First-principles data

When Cu13Co2 intermetallic [C2/m] is calculated with DFT-PBEsol, the density of states within about 0.4 eV of the Fermi level is 0.729 states/eV per atom, the spin polarisation near the Fermi level is -52.65 % and the largest spin moment on one atom is 1.169 μB.
When Mn2B (manganese boride) [Fddd] (shear strain of +3.6% between the [001] and [100] directions) is calculated with DFT-PBEsol, the density of states within about 0.4 eV of the Fermi level is 0.970 states/eV per atom, the energy relative to the unstrained cell is 6.008 meV/atom and the shear stress is 6.286 GPa.
We ran DFT-HSE06 on CoAu2Cu3Sn6 intermetallic [P3m1] and found that its density of states within about 0.4 eV of the Fermi level is 0.314 states/eV per atom.
When V8N (vanadium nitride) [P42/mnm] is calculated with DFT-HSE06, the density of states within about 0.4 eV of the Fermi level is 0.690 states/eV per atom.
We ran rVV10 on ReTa3S6Se2 [Imm2] (biaxial ε_∥ = +1.5%, (010) plane) and found that its density of states within about 0.4 eV of the Fermi level is 0.396 states/eV per atom, its energy relative to the unstrained cell is 6.223 meV/atom and its mean in-plane stress, positive in tension is 3.246 GPa.
We ran DFT-r2SCAN on Mo3Sb7 [Im-3m] and found that its density of states within about 0.4 eV of the Fermi level is 0.816 states/eV per atom.
When Mo2TiCrN4 (molybdenum titanium chromium nitride) [Imma] (same cell size and shape as Hf2TiCrN4) is calculated with DFT-r2SCAN, the density of states within about 0.4 eV of the Fermi level is 0.549 states/eV per atom, the spin polarisation near the Fermi level is 19.63 % and the largest spin moment on one atom is 2.945 μB.
We ran DFT-PBEsol on CoPt3 intermetallic [C2/m] (spin-parallel state) and found that its density of states within about 0.4 eV of the Fermi level is 1.193 states/eV per atom, its spin polarisation near the Fermi level is -26.03 % and its largest spin moment on one atom is 1.946 μB. As measured, CoPt3 (Pm-3m) has an ordered moment of 1.64 μB (for Co, polarized neutron diffraction).
When CrGa [Pm-3m] (+1.6% uniaxial strain along [111], other dimensions held) is calculated with DFT-r2SCAN, the density of states within about 0.4 eV of the Fermi level is 0.354 states/eV per atom, the largest spin moment on one atom is 3.687 μB, the energy relative to the unstrained cell is 2.210 meV/atom and the uniaxial stress, positive in tension is 3.034 GPa.
When TiRuSi [Pnma] (-2% uniaxial strain along [010]) is calculated with mBEEF (remark: doubtful: the average over energy may be far from the value at the Fermi level itself, and can even change the other way), the density of states within about 0.4 eV of the Fermi level is 0.482 states/eV per atom.
When Sn3ZrS7Te [P3m1] (uniaxial strain ε = -1.6% along [1-100]) is calculated with DFT (LDA), the density of states within about 0.4 eV of the Fermi level is 0.170 states/eV per atom.
When Ga2ZnIr2Co2Fe [P4mm] is calculated with DFT-HSE06, the density of states within about 0.4 eV of the Fermi level is 0.311 states/eV per atom, the spin polarisation near the Fermi level is -25.77 % and the largest spin moment on one atom is 3.393 μB.
We ran rev-vdW-DF2 on ZrV2SnSe8 (zirconium vanadium tin selenide) [P-3m1] (ferromagnetic) and found that its density of states within about 0.4 eV of the Fermi level is 0.530 states/eV per atom, its spin polarisation near the Fermi level is 63.00 % and its largest spin moment on one atom is 1.269 μB.
We ran r²SCAN+rVV10 on Ge5Te6 [R-3m] (+2% (0001) biaxial strain, out-of-plane dimension fixed) and found that its density of states within about 0.4 eV of the Fermi level is 0.482 states/eV per atom, its energy relative to the unstrained cell is 6.595 meV/atom and its mean in-plane stress, positive in tension is 1.895 GPa.
When Al4In2N3Sb3 [P3m1] is calculated with N12, the density of states within about 0.4 eV of the Fermi level is 0.336 states/eV per atom.
When Al2Ga4N3AsP2 [R3] (biaxial ε_∥ = +2.4%, (0001) plane) is calculated with r²SCAN+rVV10, the density of states within about 0.4 eV of the Fermi level is 0.064 states/eV per atom.